DFT results

At the LDA level, tetragonal MnFe₂Co₃ (space group P4/mmm) shows a net magnetic moment μ of 2.21 μB/atom.
At the PBEsol level, orthorhombic CsPbBr₃ (cesium lead bromide) (space group Cmcm) (biaxially strained by +2.4% in the (010) plane) shows an εs of 21.4. When unstrained CsPbBr3 (Pnma) is measured, the static permittivity is 20.5 (MHz dielectric measurement).
At the LDA level, tetragonal RuSn₂ (space group I4/mcm) shows a mean atomic volume of 18.9 Å³ per atom. Measurements on RuSn2 (I4/mcm) find a volume of 19.37 Å³/atom (diffraction).
At the HISS+SOC level, orthorhombic TaPd₂ (space group Cmcm) (biaxially strained by +1.6% in the (001) plane) (remark: doubtful) shows a mean atomic volume of 16.0 Å³ per atom. Experimentally, unstrained TaPd2 (Immm) has a volume of 15.36 Å³/atom (diffraction).
At the GFN1-xTB (tight binding) level, rhombohedral InGa₄P₅ (space group R3m) shows a Hill shear modulus of 37.16 GPa, a VRH Young's modulus of 94.86 GPa, a c11 of 123.8 GPa, a c12 of 44.61 GPa, a c13 of 39.57 GPa and a c33 of 141.6 GPa.
According to r2SCAN, triclinic Ta₂AgF₁₂ (space group P1̄) (remark: doubtful: it includes the strain energy of another functional's geometry) has an E_f of -3.03 eV atom⁻¹.
At the r²SCAN+D3(BJ) level, trigonal Hf₂SnS₃Se₃ (space group P3m1) (biaxially strained by +3% in the (0001) plane) (remark: without LO-TO splitting) shows a highest phonon wavenumber at q = 0 (without LO–TO splitting) of 328 cm^-1.
According to PBEsol, trigonal Cu₂Zn₃ (space group P3̄m1) (lattice fixed to that of Cu₂Al₃) has a density of states within about 0.2 eV of the Fermi energy of 0.355 states/eV per atom, an intraband plasma frequency ωp (isotropic average) of 8.321 eV, an ab-plane unscreened plasma frequency of 8.429 eV, a ħω_p,c of 8.099 eV, a (ρλ)_avg over directions of 7.633 10⁻¹⁶ Ω m² and an ab-plane ρ × λ of 7.632 10⁻¹⁶ Ω m².
At the BEEF-vdW level, tetragonal Li₂MgZnBi₂ (space group P4̄m2) (lattice fixed to that of Li₂MgZnSb₂) shows a computed Eg of 0.00 eV.
According to LDA+SOC, tetragonal RuAl₇ (space group P4/mmm) has a density of states within about 0.2 eV of the Fermi energy of 0.403 states/eV per atom.
At the PET-OMAD-S (machine-learned potential) level, tetragonal PbSiP₂ (space group I4̄2d) shows a softest optical mode frequency at q = 0 (negative if unstable) of 38.06 cm^-1.
At the HSE06 level, triclinic CsAlC₂S₃O₃ (space group P1) (remark: doubtful: the cell and its end members may not have kept one structure) shows an energy relative to the composition-weighted average of CsAlC₂O₆ and CsAlC₂S₆ in their R3̄ forms of 59.14 meV atom⁻¹.
At the r2SCAN level, orthorhombic HfTaGa (space group Fmmm) shows an E_f of -0.42 eV atom⁻¹.
According to optB86b-vdW, tetragonal WRhPtNi (space group I4̄m2) has an E_f of -0.26 eV atom⁻¹.
At the HSE06 level, hexagonal SnCdSeTe (space group P6₃mc) (lattice fixed to that of SnZnSeTe) shows a computed Eg of 0.75 eV.
According to vdW-DF3-opt2, rhombohedral Ag₃AuTe₂ (space group R32) has a computed Eg of 0.86 eV. In experiments on Ag3AuTe2 (cubic petzite, I4132), the band gap is 0.58 eV (powder, 300 K, UV-Vis-NIR diffuse reflectance).
At the SCAN+rVV10 level, monoclinic Ba₂Ag₂Bi₂Se₅S (space group Pm) shows a computed Eg of 0.89 eV.
At the HISS level, rhombohedral TlScF₆ (space group R3̄) (at 10 gigapascals) (remark: without LO-TO splitting) shows a highest phonon wavenumber at q = 0 (without LO–TO splitting) of 626 cm^-1.
According to HISS, AuAg2In (space group F222) (remark: doubtful: it relaxed to a cell whose proportions differ from the given one's by over 8%) has a computed Eg of 0.00 eV.
At the LDA level, tetragonal CuPd₂ (space group I4/mmm) shows a density of states within about 0.2 eV of the Fermi energy of 1.225 states/eV per atom and an average vF of 3.139 10⁵ m/s.
At the B1WC level, BaCa2Pb3S6 (space group C2/m) shows a computed Eg of 2.36 eV.
At the MACE-MPA-0 (machine-learned potential) level, tetragonal MnOsSi₄ (space group P4/mmm) shows a softest optical mode frequency at q = 0 (negative if unstable) of 86.55 cm^-1.
At the r²SCAN+D3(BJ)-ATM level, trigonal ZrNbCSi (space group P3̄m1) (lattice fixed to that of ZrNbCGe) shows a density of states within about 0.2 eV of the Fermi energy of 0.383 states/eV per atom.
At the r²SCAN+rVV10+SOC level, tetragonal Mg₃Sc₄Ta (space group P4/mmm) shows a mean atomic volume of 22.4 Å³ per atom.
According to PBEsol, tetragonal LaCoNiP₂ (space group I4̄m2) has a softest optical mode frequency at q = 0 (negative if unstable) of 122.7 cm^-1.
According to PBEsol, monoclinic PbCdSn₂Se₄ (space group P2/m) (biaxially strained by -0.8% in the (001) plane) has a mean atomic volume of 25.7 Å³ per atom.
At the PBEsol level, MgO (space group P42/mnm) (-1.5% uniaxial strain along [110]) shows a computed lowest direct band-gap energy E_dir of 3.373 eV. Experiment gives unstrained MgO (Fm-3m) a band gap of 7.8 eV.
At the SevenNet-l3i5 (machine-learned potential) level, hexagonal BaCuGa (space group P6̄m2) (remark: doubtful: it relaxed to a cell whose proportions differ from the given one's by over 8%) shows a mean atomic volume of 27.2 Å³ per atom.
According to HSE06, wurtzite gallium arsenide has a mean atomic volume of 22.9 Å³ per atom. Measurements on GaAs (F-43m) find a volume of 22.59 Å³/atom (diffraction).
At the r2SCAN level, TlSbCl6 (space group C2/m) (remark: doubtful) shows a harmonic mean of the directional hole effective masses of 1.842 m_0.
According to PET-OMat-S (machine-learned potential), trigonal InGa₃Sb₂As₂ (space group P3m1) has an E_f of -0.19 eV atom⁻¹.
According to HSE06, rhombohedral HgZn₅S₄Te₂ (space group R3) (under +3% shear between [112̄0] and [0001]) has a computed Eg of 1.52 eV.